Calculated properties

Formula, Symmetry, Case, Method, Remark, Highest zone-center phonon [cm⁻¹], experiment
BiSbO4, Cmmm, at 8 GPa, PBE, without LO-TO splitting, 705, "BiSbO4 (C2/c) at ambient pressure: highest zone-centre phonon = 783 cm⁻¹ (powder, Raman)"
NbW2, I4/mmm, -0.8% biaxial strain in the (001) plane, PBE, without LO-TO splitting, 244, -
hexagonal TiSiC2, P6_3mc, +0.8% isotropic strain within the (11-20) plane, PBE, without LO-TO splitting, 767, -
rhombohedral In5N4As, R3m, -, PET-MAD-S 1.6 (machine-learned potential), without LO-TO splitting, 580, -
cubic perovskite CdCsF3, Pm-3m, +2% uniaxial deformation along [110], PBEsol, without LO-TO splitting, 388, -
tetragonal BaTe2, I4/mcm, -1% isotropic strain within the (001) plane, PBE, without LO-TO splitting, 168, -
tetragonal PtS, -, +1.5% isotropic strain within the (001) plane, PET-MAD-S 1.6 (machine-learned potential), without LO-TO splitting, 476, -
2H-CoAgO2, -, -, PBEsol, without LO-TO splitting, 644, -
cassiterite (SnO2), -, -2.4% isotropic strain within the (110) plane, rigid-ion Morse (force field), without LO-TO splitting, 912, unstrained SnO2 (P42/mnm): highest zone-centre phonon = 781 cm⁻¹ (Raman)
cubic NiPtSi, F-43m, -, PBE, without LO-TO splitting, 264, -
hexagonal HfSiC2, P6_3mc, +1% isotropic strain within the (0001) plane, PBE, without LO-TO splitting, 795, -
trigonal ordered In0.125Ga0.875Se, P3m1, -, MACE-MPA-0+D3(BJ) (machine-learned potential), without LO-TO splitting, 290, -
monoclinic AlGa2ScN4, Pm, -, PET-OMAD-S (machine-learned potential), without LO-TO splitting, 730, -
trigonal AlBN2, P3m1, -1.5% isotropic strain within the (0001) plane, PBE, without LO-TO splitting, 1136, -
trigonal SbAlNP, P3m1, -, PET-OMAD-S (machine-learned potential), without LO-TO splitting, 583, -
cubic Li2O, Fm-3m, -, PBEsol, without LO-TO splitting, 539, "highest zone-centre phonon = 520 cm⁻¹ (antifluorite, powder, Raman spectroscopy)"
B1 HfC, -, -, PET-OMat-S (machine-learned potential), without LO-TO splitting, 368, -
trigonal ordered CdS0.5Te0.5, P3m1, -, LDA, without LO-TO splitting, 270, -
alpha-Hf, -, -, r²SCAN, without LO-TO splitting, 93, -
orthorhombic TaTiSi, Pnma, -, MACE-MPA-0 (machine-learned potential), without LO-TO splitting, 401, -
CeB6, Pm-3m, -0.5% uniaxial strain along [111], PBE, without LO-TO splitting, 1304, "unstrained CeB6 (Pm-3m): highest zone-centre phonon = 1271 cm⁻¹ (single crystal, 300 K, Raman scattering)"
rhombohedral Ga3Al2As4Bi, R3m, -, GFN1-xTB (tight binding), without LO-TO splitting, 314, -
AgBi3, Pm-3m, -, MACE-MPA-0 (machine-learned potential), without LO-TO splitting, 46, -
hexagonal ordered Mg0.5Zn0.5O, P-6m2, -, PBEsol, without LO-TO splitting, 507, -